antiperovskite Co$_{3}$FeN (+2.4% uniaxial deformation along [110], cell otherwise fixed) was studied in rMGGAC, where its DOS within ~0.2 eV of E$_{F}$ equals 0.566 states/eV per atom, its DOS spin polarization near E$_{F}$ equals -82.49 % and its maximum local spin moment equals 3.297 μB.
Within DFT (PBEsol), the lanthanum nickel copper silicide LaNiCuSi$_{2}$ [P4/nmm, #129] (+0.5% (001) biaxial strain) is found to have a DOS within ~0.2 eV of E$_{F}$ of 0.400 states/eV per atom, a strain energy per atom of 0.491 meV/atom and a mean in-plane stress σ$_{∥}$ (positive = tensile) of 0.946 GPa.
the Cu-Ni-Sn compound CuNiSn [P$\bar{6}$2m, #189] (at the lattice parameters of PdNiSn) was studied in hybrid DFT (HSE06), where its DOS within ~0.2 eV of E$_{F}$ equals 0.389 states/eV per atom.
Within PBEsol+SOC, the Co-Ni compound CoNi [Pm$\bar{3}$m, #221] is found to have a DOS within ~0.2 eV of E$_{F}$ of 1.780 states/eV per atom, a maximum local spin moment of 1.664 μB and a maximum magnitude of the site-projected orbital moment of 0.099 μB. As measured, CoNi (alloy, Fm-3m) has an ordered moment of 1.8 μB (for Co, neutron diffuse scattering).
Pu [Fddd, #70] (+2.4% (010) biaxial strain) was studied in DFT (LDA), where its DOS within ~0.2 eV of E$_{F}$ equals 2.160 states/eV per atom and its mean carrier speed at the Fermi energy equals 2.405 10⁵ m/s.
Co6PtNi [Pmm2] was studied in DFT (r2SCAN), where its DOS within ~0.2 eV of E$_{F}$ equals 0.797 states/eV per atom, its DOS spin polarization near E$_{F}$ equals -63.97 % and its maximum local spin moment equals 1.913 μB.
Within DFT (r2SCAN), the hafnium telluride Hf$_{5}$Te$_{4}$ [I4/m, #87] (strained +1.5% in shear between [001] and [100]) is found to have a DOS within ~0.2 eV of E$_{F}$ of 0.533 states/eV per atom, a strain energy per atom of 0.940 meV/atom and a shear stress of 0.826 GPa.
rock-salt ZnS [Fm-3m] was studied in DFT (PBEsol), where its DOS within ~0.2 eV of E$_{F}$ equals 0.240 states/eV per atom and its mean carrier speed at the Fermi energy equals 3.665 10⁵ m/s.
Within DFT (PBEsol), Sm$_{4}$SbSe$_{3}$ [I4/mmm, #139] is found to have a DOS within ~0.2 eV of E$_{F}$ of 4.837 states/eV per atom, a DOS spin polarization near E$_{F}$ of 99.04 % and a maximum local spin moment of 5.596 μB.
Sn6GeSi3 [R3m] was studied in TPSS (remark: doubtful: the k-mesh, or the interpolation on it, may be too coarse), where its DOS within ~0.2 eV of E$_{F}$ equals 0.110 states/eV per atom.
Within DFT (PBEsol), the hafnium tungsten nitride Hf$_{2}$W$_{2}$N$_{3}$ [Imm2, #44] (-1% (010) biaxial strain) is found to have a DOS within ~0.2 eV of E$_{F}$ of 0.464 states/eV per atom, a strain energy per atom of 5.641 meV/atom and a mean in-plane stress σ$_{∥}$ (positive = tensile) of -7.697 GPa.
the Y-Ga compound YGa$_{3}$ [Pm$\bar{3}$m, #221] (-1% (001) biaxial strain) was studied in DFT (PBEsol), where its DOS within ~0.2 eV of E$_{F}$ equals 0.403 states/eV per atom, its mean carrier speed at the Fermi energy equals 7.525 10⁵ m/s, its strain energy per atom equals 2.402 meV/atom and its mean in-plane stress σ$_{∥}$ (positive = tensile) equals -1.812 GPa.
Within DFT (PBEsol), Fe2Mn3Pt2Ni [Pmm2] is found to have a DOS within ~0.2 eV of E$_{F}$ of 1.053 states/eV per atom, a DOS spin polarization near E$_{F}$ of 19.82 % and a maximum local spin moment of 2.837 μB.
the Ti-Rh-Cu-Al compound Ti$_{3}$Rh$_{2}$Cu$_{2}$Al [Pmm2, #25] (+2.4% (001) biaxial strain) was studied in WC, where its DOS within ~0.2 eV of E$_{F}$ equals 0.936 states/eV per atom.
the Ag-Ga compound Ag$_{7}$Ga$_{2}$ [P$\bar{3}$m1, #164] (+2% uniaxial deformation along [0001], cell otherwise fixed) was studied in TPSS, where its DOS within ~0.2 eV of E$_{F}$ equals 0.273 states/eV per atom.
Within N12, the W-Ni compound WNi$_{8}$ [I4/mmm, #139] (uniaxial [100] strain of +2.4%) is found to have a DOS within ~0.2 eV of E$_{F}$ of 1.130 states/eV per atom, a strain energy per atom of 4.374 meV/atom and a uniaxial tensile stress (negative in compression) of 5.103 GPa.
MnGeO$_{2}$ [P4/nmm, #129] was studied in rev-vdW-DF2, where its DOS within ~0.2 eV of E$_{F}$ equals 0.371 states/eV per atom, its DOS spin polarization near E$_{F}$ equals -12.41 % and its maximum local spin moment equals 3.671 μB.
NbTa$_{2}$ZrHfC$_{5}$ [Imm2, #44] (+3% (001) biaxial strain) was studied in DFT (PBEsol), where its DOS within ~0.2 eV of E$_{F}$ equals 0.317 states/eV per atom, its strain energy per atom equals 38.53 meV/atom and its mean in-plane stress σ$_{∥}$ (positive = tensile) equals 17.04 GPa.
Within DFT (LDA), the lead phosphide Pb$_{3}$P$_{4}$ [P$\bar{4}$3m, #215] (remark: doubtful: this method may have relaxed the cell to another structure than the given one) is found to have a DOS within ~0.2 eV of E$_{F}$ of 0.651 states/eV per atom.
the La-Fe-Bi compound La$_{6}$FeBi$_{2}$ [P$\bar{6}$2m, #189] (at the lattice parameters of Y$_{6}$FeBi$_{2}$) was studied in optB86b-vdW+U+SOC, where its DOS within ~0.2 eV of E$_{F}$ equals 1.374 states/eV per atom.
Within LAK, SnV$_{4}$C$_{2}$Se [P$\bar{6}$m2, #187] is found to have a DOS within ~0.2 eV of E$_{F}$ of 0.652 states/eV per atom.
Within DFT (PBEsol), MnHg$_{4}$Se$_{4}$Te [I$\bar{4}$, #82] is found to have a DOS within ~0.2 eV of E$_{F}$ of 0.058 states/eV per atom, a DOS spin polarization near E$_{F}$ of 66.69 %, a maximum local spin moment of 4.117 μB, a magnetocrystalline anisotropy K per atom (K > 0 for an easy axis) of -0.004 meV/atom, a K$_{u}$ of -0.022 MJ/m³ and an atomic orbital magnetic moment (most magnetic element) of 0.013 μB.
BaCaSnBiO6 [F-43m] (at 9 GPa) was studied in OFR2, where its DOS within ~0.2 eV of E$_{F}$ equals 0.101 states/eV per atom.
the Co-Ag-Al compound Co$_{2}$Ag$_{3}$Al$_{3}$ [P4/mmm, #123] (at a pressure of 7.5 GPa) was studied in DFT (LDA), where its DOS within ~0.2 eV of E$_{F}$ equals 0.526 states/eV per atom, its DOS spin polarization near E$_{F}$ equals 3.47 % and its maximum local spin moment equals 0.193 μB.